[LDA] Nb1 O8 Ta1 W2 [Cmmm]: cell volume per atom = 11.0 Å³ per atom
[PBEsol] zinc blende aluminum arsenide: cell volume per atom = 23.0 Å³ per atom; vs experimental value: volume = 22.67 Å³/atom (diffraction)